Computed values

With PET-OMAD-S+D3(BJ) (machine-learned potential), we obtain for Al$_6$ScInN$_8$ in R$\bar{3}$m, rhombohedral ((0001) in-plane biaxial strain of +2%) an energy relative to the unstrained cell of 13.93 meV/atom and a mean in-plane stress, positive in tension of 11.91 GPa.
With DFT-PBE, we obtain for La2CdMoO6 in R-3 (-3% biaxial strain in the (0001) plane) a density of states within about 0.2 eV of the Fermi level of 0.463 states/eV per atom, a spin polarisation near the Fermi level of 100 % and a largest spin moment on one atom of 1.415 μB.
With DFT-PBEsol, we obtain for IrRh$_2$Al$_3$ in C2/m, monoclinic ((001) in-plane biaxial strain of -1.2%) a longest distance from Rh to its first shell of neighbours of 2.590 Å and a strain normal to the (001) plane of 0.892 %.
With DFT (LDA), we obtain for CaCN$_2$ in R$\bar{3}$m, rhombohedral a volume of 14 Å³ per atom. When it is measured, the volume is 14.54 Å³/atom (diffraction).
With DFT-PBE, we obtain for TiNbC$_2$ in P4/mmm, tetragonal (remark: without LO-TO splitting) a highest zone-center phonon of 606 cm⁻¹.
Calculations on a sheet of ordered Zr$_{0.25}$Hf$_{0.75}$S$_2$ with DFT-PBE yield a hole mass (harmonic mean over directions) of 0.259 m_e.
With PBE+D3(BJ), we obtain for BiScSTe2 in R3m a volume of 27 Å³ per atom.
With PBEsol+U, we obtain for Ba$_2$TiTaO$_6$ in P4/mmm, tetragonal a density of states within about 0.2 eV of the Fermi level of 0.206 states/eV per atom.
With DFT-PBE, we obtain for LaMn$_2$Ge$_2$ in I4/mmm, tetragonal (magnetic moments reversed on every other (001) plane) a density of states within about 0.4 eV of the Fermi level of 0.606 states/eV per atom and a largest spin moment on one atom of 2.440 μB. In the lab, LaMn2Ge2 (ThCr2Si2-type tetragonal, I4/mmm) shows an ordered moment of 3.13 μB (for Mn, 28 K, powder neutron diffraction).
With DFT-PBEsol, we obtain for ScYGaN3 in P3m1 (on the lattice of ScInGaN3) (remark: without LO-TO splitting) a highest zone-center phonon of 647 cm⁻¹.
With DFT (LDA), we obtain for SrTiO$_3$ in P4mm, tetragonal a volume of 12 Å³ per atom. Measurements on SrTiO3 (Pm-3m) find a volume of 11.85 Å³/atom (diffraction).
With PBE0@PBE, we obtain for beta-HGaO2 in Pmn21 a calculated band gap of 5.4 eV. Measurements on HGaO2 (α, Pnma) find an optical gap of 5.27 eV (direct allowed transition, sol-gel dip-coated film on quartz, UV-VIS absorption).
Calculations on Sn$_3$Ge$_2$SiN$_8$ in Pm, monoclinic (+1.5% [100] uniaxial strain) with DFT-PBE yield a volume of 14 Å³ per atom.
Calculations on h-BN ((0001) in-plane biaxial strain of -3%) with SCAN yield a calculated band gap of 4.3 eV. Experiment gives unstrained BN (hexagonal, P63/mmc) a band gap of 6.4 eV (approximate).
Calculations on Sn$_4$Si$_4$C$_5$Ge$_3$ in P3m1, trigonal with DFT-PBE yield a density of states within about 0.4 eV of the Fermi level of 0.186 states/eV per atom.
With DFT-PBE, we obtain for MnCoPtPd in Pmm2, orthorhombic (uniaxial strain ∥ [100]: -1.5%, transverse dimensions constant) a density of states within about 0.4 eV of the Fermi level of 1.033 states/eV per atom, a largest spin moment on one atom of 3.573 μB, an energy relative to the unstrained cell of 3.379 meV/atom and a uniaxial stress, positive in tension of -4.969 GPa.
Calculations on GeSiN2O in Cc with PBE0@PBE yield a calculated band gap of 6.0 eV.
With PET-OMAD-S (machine-learned potential), we obtain for MgCd$_4$S$_4$Se in I$\bar{4}$m2, tetragonal a shear modulus (Hill average) of 16.02 GPa, a Young's modulus (Hill average) of 43.96 GPa, an elastic constant C11 of 84.46 GPa, an elastic constant C12 of 37.54 GPa, an elastic constant C13 of 51.14 GPa and an elastic constant C33 of 66.46 GPa.
Calculations on AgInBi in Imm2, orthorhombic (-1% [010] uniaxial strain) with DFT-r2SCAN yield a longest distance from Bi to its first shell of neighbours of 3.602 Å and a mean transverse strain of 0.394 %.
Calculations on fluorite-type NiSi$_2$ with revPBE yield a density of states within about 0.2 eV of the Fermi level of 0.291 states/eV per atom and a mean Fermi velocity of 6.577 10⁵ m/s.
With DFT-PBE, we obtain for ScIn$_2$GaN$_4$ in P3m1, trigonal (at a pressure of 2.5 GPa) a change in volume of -1.782 %.
Calculations on NaBiTi$_2$O$_6$ in P4mm, tetragonal ((001) in-plane biaxial strain of +1.5%) with DFT-PBE yield a hole mass (harmonic mean over directions) of 1.593 m_e.
With DFT-PBE, we obtain for ordered Mg$_{0.6}$Zn$_{0.4}$O in C2/m, monoclinic ((001) in-plane biaxial strain of +0.8%) a volume of 10 Å³ per atom.
Calculations on FeMn$_3$Te$_4$ in C2/m, monoclinic with MACE-MPA-0 (machine-learned potential) (remark: without LO-TO splitting) yield a highest zone-center phonon of 154 cm⁻¹.